Computed values

At the PBEsol level, Li2LaBiSe3S [Pm] shows a static εr of 36.2.
According to r2SCAN, chalcopyrite ZnSiP2 (at 10 gigapascals) has a static εr of 10.8. As measured, ZnSiP2 (I-42d) at ambient pressure has a static permittivity of 11.52 (average over crystal directions).
At the r2SCAN level, CsAlS2 [C2/c] shows a static εr of 7.0.
According to PBEsol, thortveitite (Sc2Si2O7) ((100) in-plane biaxial strain of -1.5%) has a static εr of 10.3.